According to r2SCAN meta-GGA, Li2LaY2Ga (P4/mmm, no. 123) has a G of 23 GPa and an E-modulus of 56 GPa.
At the r2SCAN meta-GGA level, CuAuGaAlTe4 (I-4) shows a net magnetic moment μ of 0.0 Bohr magnetons per atom.
According to Boltzmann equation in PET-MAD, on a structure that the potential relaxed and DFT didn't, HgIn2Te4 (R3, no. 146) (temperature: 300) has an average lattice thermal conductivity at 300 K from the Boltzmann transport equation with a machine-learned potential of 0.97 W m⁻¹ K⁻¹, a largest principal value of the lattice thermal conductivity tensor at 300 K (machine learning interatomic potential, phonon BTE) of 1.10 W m⁻¹ K⁻¹, a lowest principal lattice thermal conductivity (LTC) at 300 K from a phonon BTE calculation with a machine learning potential (MLP) of 0.91 W m⁻¹ K⁻¹, a κ_ph anisotropy ratio (max/min, 300 K, MLFF + BTE) of 1.21, a directionally averaged lattice thermal conductivity κ_L of the isotopically pure crystal at 300 K from the phonon BTE with an ML potential of 0.97 W m⁻¹ K⁻¹ and a phonon ⟨Γ/ω⟩ at 300 K (MLIP, BTE) of 2.08 %.
According to HSE06, on the structure from r2SCAN+U, of the electrons alone, at long wavelengths, t-lithium iron(III) oxide (Pna21, no. 33) has a Δn of 0.094 and a refractive index of 1.963. As measured, LiFeO2 (phase not stated) has a refractive index of 2.4 (at 589 nm).
According to a photodiode's simulation (drift-diffusion, with HSE06's gap and AMSET on r2SCAN's bands), BaAs2O6 (P-31m, no. 162) (wavelength: 193, thickness: 2000, diameter: 80, bias: 5, gap: HSE06, bands: semilocal) has a photodiode 3 dB bandwidth of 2.88 GHz, a QE at 193 nm of 100 %, a bandwidth-efficiency product (BEP) of 2.88 GHz and a J_sat of 284.0 A/cm².
According to HSE06 hybrid DFT, magnesium tetraboride (Pnma, no. 62) has a calculated direct gap E_g^dir of 1.08 eV.
At the r2SCAN+rVV10 level, BiNi2Te3 (P-3m1) shows an average volume per atom of 23 Å³ per atom.
At the r2SCAN meta-GGA level, V6ON5 (P-62m, no. 189) shows a calculated band-gap energy of 0.0 eV.
According to r2SCAN+rVV10, the (100) surface of SiTeS (P21/c, no. 14) has an ionization potential (IP) of 5.8 eV.
According to r2SCAN+rVV10, the (20-1) surface of In4Al15BAs20 (P1) has a surface formation energy of 0.8 J/m².
At the r2SCAN+rVV10 level, the (0001) surface of MgAs2Br2 (R-3m, no. 166) shows a surface formation energy of 0.1 J/m².
According to HSE06+D3, tin disulfide (R-3m, no. 166) has an average volume per atom of 22 Å³ per atom.
At the HSE06 hybrid DFT level, Ca3MgB8O16 (P21, no. 4) shows a calculated band-gap energy of 7.8 eV.
According to rev-vdW-DF2, Ta2CAs2 (R-3m) has an E_f of -0.4 eV atom⁻¹.
At the r2SCAN meta-GGA level, Na8CaPd (Cmcm, no. 63) shows an imaginary part of the interband dielectric function averaged over 800–2500 nm of 7.5, a ⟨σ_abs⟩/V over the 700–1350 nm band for a small sphere in H₂O of 2.8 μm² per μm³ and a ⟨σ_abs⟩/V over the 400–700 nm band for a small sphere in H₂O of 115.5 μm² per μm³.
According to r2SCAN meta-GGA, Rb2GaAlSn4 (P21) has a lattice thermal conductivity along the a axis at 300 K from the Boltzmann transport equation with r2SCAN of 1.00 W m⁻¹ K⁻¹, a b-axis κ_l at T = 300 K obtained by solving the BTE with the r²SCAN functional of 0.71 W m⁻¹ K⁻¹, a r2SCAN BTE lattice thermal conductivity along c at 300 K of 0.97 W m⁻¹ K⁻¹, a phonon MFP at 50% of cumulative κ_L at 300 K from the Boltzmann transport equation with r2SCAN of 23.1 nm, a Tr(κ_L)/3 of the isotopically pure material at 300 K (BTE, r2SCAN functional) of 0.90 W m⁻¹ K⁻¹ and a r2SCAN BTE 4ph share of heat-carrying phonon scattering at T = 300 K of 10.0 %.
At the HSE06 hybrid DFT level, Zn3Al2As4 (Amm2, no. 38) shows an E_f of -0.3 eV atom⁻¹.
At the r2SCAN meta-GGA level, CsAlTe2 (C2/c) shows an E_f of -1.0 eV atom⁻¹.
According to r2SCAN+DMFT at 600 K with a fixed double counting, ordered MnFe2Ge0.25Si0.75 (R-3m, no. 166) has a visible light transmittance of a 10 nm metal film (DMFT) of 16 %, an E_g from paramagnetic DMFT optics of 0.0 eV, a DMFT optical spectral weight below 0.5 eV relative to band theory of 38 %, a DMFT absorption coefficient at 5000 nm of 17.6 per μm, a DMFT reflectance at 5000 nm of 76 % and a solar-weighted absorptance of a smooth, flat surface from dynamical mean-field theory of 39 %.
At the r2SCAN meta-GGA level, Ta3V2CrC (Fd-3m) (remark: the magnetic order is undecided) shows a net magnetic moment μ of 0.1 Bohr magnetons per atom.
According to r2SCAN+D4, ordered W0.5Mo0.5S2 (Pmma, no. 51) (temperature: 300) has a r2SCAN-BTE phonon thermal conductivity at 300 K, maximised over all directions of 100.88 W m⁻¹ K⁻¹, a Tr(κ_L)/3 of the isotopically pure material at 300 K (BTE, r2SCAN functional) of 66.37 W m⁻¹ K⁻¹, a r2SCAN BTE 4ph share of heat-carrying phonon scattering at T = 300 K of 2.2 %, a phonon MFP at 50% of cumulative κ_L at 300 K from the Boltzmann transport equation with r2SCAN of 183.9 nm, a lattice thermal conductivity along the a axis at 300 K from the Boltzmann transport equation with r2SCAN of 3.00 W m⁻¹ K⁻¹ and a b-axis κ_l at T = 300 K obtained by solving the BTE with the r²SCAN functional of 100.88 W m⁻¹ K⁻¹.
According to r2SCAN+rVV10, ordered SnTe0.5Se0.5 (R3m, no. 160) has a density of 6.26 g/cm3, an energy relative to competing phases of 30 meV atom⁻¹ and a cohesion energy of 3.39 eV atom⁻¹.
According to HSEsol, α-rhodium(III) oxide has an E_f of -1.0 eV atom⁻¹. When Rh2O3 (phase not stated) is measured, the formation enthalpy is -383 kJ/mol (298 K).
At the r2SCAN+rVV10 level, palladium disulfide (C2/c, no. 15) shows an average volume per atom of 18 Å³ per atom. When PdS2 (Pbca) is measured, the volume is 18.99 Å³/atom (diffraction).